In experiments on O3SrTi (Pm-3m), the shear modulus is 115 GPa and the Young's modulus is 285 GPa. We ran r²SCAN on cubic O3SrTi and found that its shear modulus is 122 GPa and its Young's modulus is 302 GPa.

We ran PBEsol on a Re8Tc6Ti9W9(311) slab [Fm-3m, #225] and found that its surface energy is 3.59 J/m2.

When an O3PoSr(001) slab [P212121, #19] is calculated with r²SCAN, the surface energy is 0.53 J/m2.

We ran r²SCAN on half-Heusler HfRhAs [F-43m] and found that its density is 10.72 g/cm³, its energy above competing phases is -92 meV/atom and its cohesive energy is 5.96 eV/atom.

When Gd7O20Ti5 [P1, #1] is calculated with r²SCAN, the shear modulus is 64 GPa and the Young's modulus is 166 GPa.

We ran r²SCAN on K2O2Pb [P-1, #2] and found that its density is 4.68 g/cm³, its energy above competing phases is -9 meV/atom and its cohesive energy is 3.44 eV/atom.

We ran r²SCAN on a Mo5N9Ta(023) slab [Cm, #8] and found that its surface energy is 1.99 J/m2.

We ran r²SCAN on N4Si2W [P-6m2, #187] and found that its shear modulus is 70 GPa and its Young's modulus is 172 GPa.